DFT results

Task: estimate the PBE+D3(BJ) result for a sheet of AsI3 (arsenic triiodide) in P-31m, No. 162 (3 ML).
Answer: E_vac − E_CBM 4.05 eV

Q: What does MACE-MPA-0 (machine-learned potential) give for V_Ru^{0} in cubic ruthenium ditelluride (24-atom simulation cell, Te-rich chemical potentials)?
A: The formation enthalpy is 0.44 eV.

Q: What does PET-OMat-S (machine-learned potential) give for Ta_Mo (next to 6 S) in Mo3CrS4Se4 in P3m1, No. 156 (1 in every 9 substituted) (remark: doubtful: it includes the strain energy of another functional's geometry)?
A: The ΔE_sub is -0.57 eV.

In experiments on CuO (C2/c), the volume is 10.13 Å³/atom (diffraction).
Task: estimate the DFT (PBE) result for CuO (cupric oxide) in P4_2/mmc, No. 131.
Answer: average volume per atom 11.2 Å³/atom

Task: estimate the DFT (r2SCAN) result for V_S^{0} (next to 2 Nb and 1 W) in a sheet of NbWS4 (36-atom simulation cell) (remark: doubtful).
Answer: work function 5.93 eV

Task: estimate the r2SCAN+D3(BJ)-ATM result for Al substituting for Si (site 2 of 6) in Si3CGe2 in Cm (1 in 18).
Answer: ΔE_sub -0.20 eV

Task: estimate the DFT (PBE) result for Mg_i^{0} in cubic rubidium magnesium fluoride (35-atom simulation cell).
Answer: maximum displacement of a host atom from its unrelaxed position 1.160 angstrom

Q: What does DFT (PBEsol) give for the (001) surface of RuPd2NiGe2 in P-4m2, No. 115 (19.2 Å slab)?
A: The surface energy γ is 1.41 J/m^2.

Task: estimate the DFT (PBE) result for YScN2 in P4/mmm, No. 123.
Answer: Voigt–Reuss–Hill shear modulus 133.3 GPa, Young's modulus (Voigt–Reuss–Hill average) 318.9 GPa, elastic modulus C11 353.4 GPa, elastic modulus C12 78.41 GPa, elastic modulus C13 91.02 GPa and elastic modulus C33 349.2 GPa

Q: What does PET-OMat-S (machine-learned potential) give for Al_Zn in Cu2ZnGeSe4 (copper zinc germanium selenide) in I-4, No. 82 (1 in every 4 substituted)?
A: The ΔE_sub is -0.08 eV.

Task: estimate the rev-vdW-DF2 result for a sheet of Hf3ZrSe8 in P2/m, No. 10 (2 ML).
Answer: cleavage energy Ecl 0.36 J/m^2

Q: What does HSE06@PBE give for the (100) surface of Ga4AlN5 in I-4 (14.1 Å film)?
A: The IP is 6.33 eV.

Q: What does SCAN give for Sb_Se in zinc blende beryllium selenide in F-43m, No. 216 (1 in every 27 substituted)?
A: The largest single-site spin moment (m_max) is 0.211 Bohr magnetons.

Q: What does GFN1-xTB (tight binding) give for In2GaAl3P6 in P31m, No. 157?
A: The bulk modulus B0 is 70 GPa.

Q: What does DFT (PBE) give for the (11-20) surface of Pb2STe in P3m1 (8.6 Å film)?
A: The E_vac − E_CBM is 3.86 eV.

Q: What does DFT (PBEsol) give for the (11-20) surface of ZrTi2C in P63/mmc (7.6 Å film)?
A: The surface energy γ is 2.50 J/m^2.

Task: estimate the PBEsol+U result for BaSrCeSnO6 in Pmmm, No. 47 (remark: doubtful: it includes the strain energy of another functional's geometry).
Answer: enthalpy of mixing ΔH_mix from the P4/mmm end members Ba2CeSnO6 and Sr2CeSnO6 0.698 meV/atom

Task: estimate the DFT (PBEsol) result for V_Nb^{0} in TaNbC2 in R-3m, No. 166 (28-atom simulation cell).
Answer: average DOS within approximately ±0.4 eV of the Fermi level 0.277 states/eV per atom

Task: estimate the DFT (r2SCAN) result for the (010) surface of monoclinic copper germanium sulfide (11.1 Å slab) (remark: doubtful: it includes the strain energy of another functional's geometry).
Answer: surface energy γ 0.48 J/m^2

In experiments on YRh5 (P6/mmm), a = 5.141, c = 4.294 Å.
Task: estimate the DFT (PBEsol) result for YRh5 in P6/mmm, No. 191.
Answer: density 10.23 g/cm3, average nearest-neighbor distance 2.649 angstrom, unit cell dimension a 5.148 angstrom, lattice constant c 4.267 angstrom and average distance from Rh to its 6 nearest neighbors 2.590 angstrom

Q: What does r2SCAN+rVV10 give for the (100) surface of LaTeF in P4/nmm, No. 129 (10.6 Å slab)?
A: The E_vac − E_CBM is 2.88 eV.

When CsFe2As2 (122-type iron arsenide, I4/mmm) is measured, the work function is 1.3 eV ((001) face, photoemission spectroscopy).
Task: estimate the DFT (PBEsol) result for the (101) surface of CsFe2As2 in I4/mmm, No. 139 (3.6 Å slab).
Answer: work function 4.06 eV

Task: estimate the DFT (PBE) result for the (001) surface of clinopyroxene MgGeO3 in C2/c (7.6 Å film).
Answer: IP 6.56 eV

Task: estimate the hybrid DFT (HSE06) result for a sheet of BN (boron nitride).
Answer: calculated energy band gap 5.63 eV